{"compound": "FeMn2Si", "space_group": "F-43m", "method": "PET-OMat-S (machine-learned potential)", "remark": "not the ground state", "volume per atom [A^3/atom]": 11.0}
{"compound": "InRhRuTi", "space_group": "F-43m", "method": "DFT-r2SCAN", "cell parameter a [angstrom]": 6.264, "D_calc [g/cm3]": 9.909, "average nearest-neighbor distance [angstrom]": 2.712}
{"compound": "Na2Mg2SbAs", "space_group": "P4/nmm", "system": "2 + 2 superlattice", "method": "DFT (LDA)", "remark": "doubtful: it includes the strain energy of another functional's geometry", "formation energy from the elements [eV atom⁻¹]": -0.57}
{"compound": "AlGaO2", "space_group": "R-3m", "system": "+1.2% axial strain in the [1-100] direction", "method": "mBEEF", "average DOS within approximately ±0.2 eV of the Fermi level [states/eV per atom]": 0.027, "total energy per atom referenced to zero strain [meV per atom]": 1.709, "σ (uniaxial, tension positive) [GPa]": 4.064}
{"compound": "Bi2Lu3La3O6", "space_group": "Cm", "method": "DFT-PBEsol", "volume per atom [A^3/atom]": 19.4}
{"compound": "WTiN2", "space_group": "P-6m2", "method": "r²SCAN+SOC", "average DOS within approximately ±0.2 eV of the Fermi level [states/eV per atom]": 0.407, "Fermi velocity averaged over the Fermi surface [10⁵ m/s]": 5.479}
{"compound": "CuSr2LiO4", "space_group": "P4/mmm", "method": "DFT-HSE06", "me* [mₑ]": 1.13}
{"compound": "AuScGe", "space_group": "P63mc", "system": "-1% axial strain in the [11-20] direction", "method": "DFT-PBEsol", "cell parameter a [angstrom]": 4.318, "length of lattice vector c [angstrom]": 6.799, "D_calc [g/cm3]": 9.593, "average nearest-neighbor distance [angstrom]": 2.653, "distance from germanium to the closest atom in its first coordination shell [angstrom]": 2.569, "distance from germanium to the furthest atom in its first coordination sphere [angstrom]": 3.234, "experimental value": "unstrained AuScGe (P63mc): a = 4.308 Å (Guinier powder X-ray diffraction)"}
{"compound": "Hf2CN4", "space_group": "P-3m1", "system": "[0001] axis strained by +2%, remaining dimensions unchanged", "method": "vdW-DF-cx", "total energy per atom referenced to zero strain [meV per atom]": 5.093, "σ (uniaxial, tension positive) [GPa]": 6.537}
{"compound": "Lu3S2", "space_group": "R-3m", "method": "DFT-HSE06", "theoretical E_gap [eV]": 0.00}
{"compound": "Cd2Mg2CsAs3", "space_group": "Pmmm", "system": "constrained to the CsMg2Zn2As3 lattice", "method": "HSEsol", "theoretical Eg^dir [eV]": 1.093}
{"compound": "AuCa2P", "space_group": "R3m", "method": "DFT-r2SCAN", "remark": "doubtful", "orientationally averaged effective hole mass (harmonic average) [mₑ]": 1.154}
{"compound": "CdMgSi2P4", "space_group": "I-4", "method": "DFT-PBEsol", "speed of sound (longitudinal, polycrystalline) [km s⁻¹]": 6.374, "polycrystalline transverse sound velocity [km s⁻¹]": 3.393, "ΘD (elastic) [K]": 410.2}
{"compound": "SnGe3O4", "space_group": "P1", "system": "under biaxial strain of +0.75% in the (001) plane", "method": "r²SCAN+rVV10", "lowest ω_opt(Γ) (< 0 if imaginary) [cm^-1]": 95.21}
{"compound": "2H-WSe2", "space_group": "P63/mmc", "method": "rVV10", "remark": "without LO-TO splitting", "highest-frequency Γ mode without LO–TO splitting [cm^-1]": 289, "experimental value": "highest zone-centre phonon = 310 cm⁻¹ (resonant Raman scattering)"}
{"compound": "Sr4Bi2O", "space_group": "I4/mmm", "method": "PBEsol+D3", "highest Γ-point phonon frequency of the simulation cell [cm^-1]": 302.4}